DFT results

| compound | space group | system | method | remark | result | experimental value |
|---|---|---|---|---|---|---|
| C7H10O5 | P1 | - | HSE06 | - | theoretical E_g (direct) 6.666 eV | - |
| AlF6Na3 | I4/mmm | - | DD-PBE0 | - | theoretical E_g (direct) 11.87 eV | - |
| AlBN2 | P-6m2 | - | HSE12s | - | theoretical E_g (direct) 3.898 eV | - |
| Cs2AuH5 | I4mm | - | MS2 | - | theoretical E_g (direct) 1.655 eV | - |
| Mg2SnO4 | C2/m | +0.75% uniaxial strain along [100] | RS-DDH | - | theoretical E_g (direct) 5.447 eV | - |
| Ag3InO8P2 | C2/m | +3% equibiaxial strain in (001) | HSE06 | - | theoretical E_g (direct) 3.243 eV; orientationally averaged effective hole mass (harmonic average) 2.126 m_0; strain energy per atom 7.296 meV per atom; mean in-plane stress σ_∥ (positive = tensile) 3.294 GPa | - |
| Au2HgS3SeSi | Cm | - | r2SCAN | - | theoretical E_g (direct) 0.686 eV | - |
| LuMg2O6Sb | R3 | - | DD-PBE0 | - | theoretical E_g (direct) 6.189 eV | - |
| CaGeS2O8 | R-3m | - | HSE06 | - | theoretical E_g (direct) 5.289 eV | - |
| C10F8 | P21/c | - | DSH | - | theoretical E_g (direct) 5.976 eV | - |
| C38H40Cl6N6O2S2 | P-1 | - | rVV10 | - | theoretical E_g (direct) 0.625 eV | - |
| Ti3Ge2SiN8 | R3m | on the lattice of Sn3Ge2SiN8 | HSE06 | - | theoretical E_g (direct) 0.571 eV | - |
| PbHfSiO5 | C2/c | +0.75% biaxial strain in the (100) plane | HSE06 | - | theoretical E_g (direct) 4.914 eV; orientationally averaged effective hole mass (harmonic average) 1.208 m_0 | - |
| F6NO2P | C2/m | -1% equibiaxial strain in (001) | r²SCAN+D3(BJ) | - | theoretical E_g (direct) 4.016 eV | - |
| ZrSn2Se6 | P-31m | - | HSE06+D3(BJ) | - | theoretical E_g (direct) 0.925 eV | - |
| Mg2N3P | Cmc2_1 | uniaxially strained by +1.5% along [001] | LDA | - | theoretical E_g (direct) 4.360 eV | - |
| Ag3C6KN6Zn | P312 | keeping the KAg3CdC6N6 lattice | PBEsol | doubtful: it relaxed to a cell whose proportions differ from the given one's by over 8% | theoretical E_g (direct) 2.327 eV | - |
| Al6As6BiIn2Sb | Cm | - | PBE0-1/3 | - | theoretical E_g (direct) 1.829 eV | - |
| SnBiSbTe4 | P21/m | - | optB86b-vdW | - | theoretical E_g (direct) 0.372 eV | - |
| O3Sb2 | P6_3mc | - | SOGGA11-X | - | theoretical E_g (direct) 3.324 eV | O3Sb2 (Pccn): optical gap 3.32 eV (taking the transition as direct, at an unstated temperature, by diffuse reflectance, on a powder) |
| HgMg3S3Te | P3m1 | - | HSE06 | - | theoretical E_g (direct) 0.876 eV | - |
| C22H24S2 | P-1 | - | DD-r²SCANH | - | theoretical E_g (direct) 4.826 eV | - |
| 3R-CCuNS | - | -1% equibiaxial strain in (10-10) | WC | - | theoretical E_g (direct) 2.644 eV | CCuNS (rhombohedral beta-CCuNS, R3m): smallest direct gap 3.84 eV (film, UV-vis absorption) |
| BaPbSeTe | R3m | - | LDA | - | theoretical E_g (direct) 1.559 eV | - |
| Mg2O4SnZn | P2/m | under 16 GPa pressure | BLYP+D3 | - | theoretical E_g (direct) 1.429 eV | - |
| C6H8O4 | P1 | under 4 GPa pressure | HSE06+D3(BJ) | - | theoretical E_g (direct) 4.864 eV | - |
| tetragonal BaO4W | - | under +2.25% shear between [001] and [110] | HSE06 | - | theoretical E_g (direct) 6.378 eV; strain energy per atom 0.762 meV per atom; tangential stress 0.619 GPa | - |
| AsHMgRa | P3m1 | - | HSE06 | - | theoretical E_g (direct) 2.861 eV; orientationally averaged effective hole mass (harmonic average) 0.789 m_0 | - |
| sulvanite Cu3S4V | P-43m | - | HSE06 | - | theoretical E_g (direct) 2.404 eV | - |
| C5H5BrNO4Re | P-1 | under 1 GPa pressure | HSE06+D3(BJ) | - | theoretical E_g (direct) 4.226 eV | - |
| cinnabar (HgS) | P3221 | +1.5% biaxial strain in the (11-20) plane, other dimensions held | r²SCANh | - | theoretical E_g (direct) 2.659 eV | unstrained HgS (P3121): band gap 2.1 eV (red form) |
| C2MgN2Se2 | P2_1/c | under 4.5 GPa pressure | LAK | - | theoretical E_g (direct) 3.135 eV | - |